Computed values

- ordered Hf0.5Ti0.5O2 (space group Pm, No. 6): HSEsol vt (polycrystal) 3.644 km/s, Debye temperature derived from elastic moduli 564.1 K
- LiTlO (space group P63mc): MACE-MPA-0+D3(BJ) (machine-learned potential) (remark: without LO-TO splitting) highest phonon wavenumber at q = 0 (without LO–TO splitting) 427 cm⁻¹
- C4H3N3 (space group Pc, No. 7), uniaxial strain ε = +1.5% along [001]: LDA cell volume per atom 9.7 Å³ per atom; vs experimental value: unstrained C4H3N3 (Pc): volume 10.74 Å³/atom (158 K, diffraction)
- C16H16N2S4 (space group P-1, No. 2), external pressure of 4 GPa: r2SCAN+D3(BJ) cell volume per atom 8.8 Å³ per atom